Simulation summary

Q: What does DFT-PBEsol give for B1 niobium carbide?
A: The compression modulus is 322 GPa.
Experimentally, it has a bulk modulus of 311 GPa (NaCl type).

Task: estimate the AM05 result for trigonal antimony trioxide (P-3m1, No. 164) (remark: doubtful: the cell is unstable against strain in DFT).
Answer: Voigt–Reuss–Hill shear modulus 38.23 GPa, Young's modulus (Voigt–Reuss–Hill average) 104.3 GPa, elastic constant C11 190.1 GPa, elastic constant C12 122.8 GPa, elastic constant C13 101.5 GPa and elastic constant C33 142.1 GPa

Task: estimate the PET-OMat-S (machine-learned potential) result for monoclinic NbWRu2O8 (P2/m, No. 10) (+0.8% equibiaxial strain in (100)) (remark: doubtful: it relaxed to a cell whose proportions differ from the given one's by over 8%).
Answer: energy relative to the unstrained structure 1.212 meV atom⁻¹ and average of the two in-plane principal stresses (tension taken as positive) 2.015 GPa

Task: estimate the PET-MAD-S 1.6 (machine-learned potential) result for NbSi3C4 (P3m1).
Answer: Voigt–Reuss–Hill shear modulus 128.0 GPa, Young's modulus (Voigt–Reuss–Hill average) 318.6 GPa, elastic constant C11 427.1 GPa, elastic constant C12 105.6 GPa, elastic constant C13 84.79 GPa and elastic constant C33 462.8 GPa

Task: estimate the DFT (LDA) result for NiZnN2Cl2 (Amm2) (at 6 GPa) (remark: doubtful: the average over energy may be far from the value at the Fermi level itself, and can even change the other way).
Answer: density of states N(E) averaged over approximately E_F ± 0.2 eV 0.418 states/eV per atom

Q: What does DFT (LDA) give for cubic strontium titanate (Pm-3m, No. 221) (remark: without LO-TO splitting)?
A: The highest-frequency Γ mode without LO–TO splitting is 559 cm-1.
In experiments on SrTiO3 (Pm-3m), the highest zone-centre phonon is 546.1 cm⁻¹ (cubic perovskite, single crystal, 300 K, FTIR reflectivity).

Q: What does PET-OMat-S+D3(BJ) (machine-learned potential) give for tetragonal niobium arsenide (I4_1md, No. 109) (uniaxially strained by +3% along [100], zero transverse strain)?
A: The energy relative to the unstrained structure is 13.05 meV atom⁻¹ and the σ (uniaxial, tension positive) is 7.858 GPa.

Q: What does DFT-PBEsol give for CuAu-ordered InGaSb2 (P-4m2)?
A: The a-axis length is 4.463 Å, the c-axis length is 6.334 Å, the crystallographic density D_x is 5.633 g cm⁻³ and the average nearest-neighbor distance ⟨d_NN⟩ is 2.706 Å.

Task: estimate the DFT-PBE result for cubic PbLaNi2S6 (Fm-3m, No. 225) (remark: without LO-TO splitting).
Answer: highest-frequency Γ mode without LO–TO splitting 369 cm-1

Q: What does DFT-PBE give for Mo (Im-3m)?
A: The volume is 15.8 Å3/atom.
As measured, it has a volume of 15.57 Å³/atom (diffraction).

Q: What does AM05 give for marcasite-type ruthenium diphosphide (remark: doubtful)?
A: The hole effective mass m_h* harmonically averaged over directions is 0.254 mₑ.

Q: What does DFT (LDA) give for tetragonal ZnSnO2 (P4mm, No. 99)?
A: The theoretical energy gap is 1.14 eV.

Task: estimate the HSE06@PBE result for rhombohedral Ga2CS (R3m, No. 160) (uniaxial strain ε = +1% along [0001]).
Answer: theoretical lowest direct bandgap 2.026 eV

Q: What does DFT (LDA) give for monoclinic H4SnN2F2 (C2/m, No. 12) (+0.75% [001]/[010] shear strain)?
A: The theoretical energy gap is 3.10 eV.

Task: estimate the DFT (LDA) result for trigonal MgCdTe2 (P3m1, No. 156) (remark: without LO-TO splitting).
Answer: highest-frequency Γ mode without LO–TO splitting 264 cm-1

Task: estimate the DFT-PBE result for monoclinic Mg4ZnSe5 (C2/m, No. 12).
Answer: ΔE_f -1.06 eV per atom

Task: estimate the rigid-ion Morse (force field) result for rhombohedral Sn3SiO8 (R-3, No. 148) (-3% equibiaxial strain in (10-10)).
Answer: volume 9.9 Å3/atom

Q: What does MACE-MPA-0 (machine-learned potential) give for monoclinic Ag10Cu2Sn3Sb (Pm, No. 6) (uniaxial strain ε = -0.8% along [010])?
A: The volume is 18.7 Å3/atom.

Task: estimate the PET-MAD-S 1.6 (machine-learned potential) result for trigonal Sn2GePb (P3m1, No. 156).
Answer: compression modulus 42 GPa

Task: estimate the DFT (r2SCAN) result for hexagonal lithium niobite (P6_3/mmc, No. 194) (+3% equibiaxial strain in (0001), other strain components zero).
Answer: hole effective mass m_h* harmonically averaged over directions 0.605 mₑ, energy relative to the unstrained structure 28.46 meV atom⁻¹ and average of the two in-plane principal stresses (tension taken as positive) 15.43 GPa

Q: What does DFT (LDA) give for hexagonal BiNbTe4 (P-6m2, No. 187)?
A: The density of states N(E) averaged over approximately E_F ± 0.2 eV is 0.865 states/eV per atom.

Q: What does SevenNet-l3i5 (machine-learned potential) give for MgZnSnO4 (Imma)?
A: The ΔE_f is -1.83 eV per atom.

Q: What does DFT-PBE give for orthorhombic Mn2PtPd (Pmmm, No. 47) (remark: not the ground state)?
A: The volume is 15.2 Å3/atom.

Task: estimate the TPSS result for rhombohedral PbGeAs2 (R3m, No. 160).
Answer: theoretical energy gap 0.00 eV